{"formula": "AgCu2PS4", "sg": "Pmn21", "xc": "r²SCAN", "cell volume per atom [Å3/atom]": 18.4}
{"formula": "magnesium cadmium telluride MgCdTe2", "sg": "R3m", "xc": "r²SCAN", "cell volume per atom [Å3/atom]": 34.5}
{"formula": "Sc5GeTe5", "sg": "C2/m", "xc": "r²SCAN", "cell volume per atom [Å3/atom]": 26.6}
{"formula": "La3AlO6", "sg": "Ia-3", "xc": "HSE06", "cell volume per atom [Å3/atom]": 15.5}
{"formula": "B2CaO6Sr2", "sg": "C2/m", "xc": "r²SCAN", "cell volume per atom [Å3/atom]": 12.5}
{"formula": "scandium zirconium nitride Sc3Zr2N4", "sg": "C2/m", "xc": "r²SCAN", "cell volume per atom [Å3/atom]": 13.1}
{"formula": "SrC4H4O6·H2O", "sg": "P21", "measured": "volume = 10.15 Å³/atom (298 K, diffraction)", "xc": "r2SCAN+rVV10", "cell volume per atom [Å3/atom]": 9.8}
{"formula": "As2La3S", "sg": "Immm", "xc": "r²SCAN", "cell volume per atom [Å3/atom]": 28.4}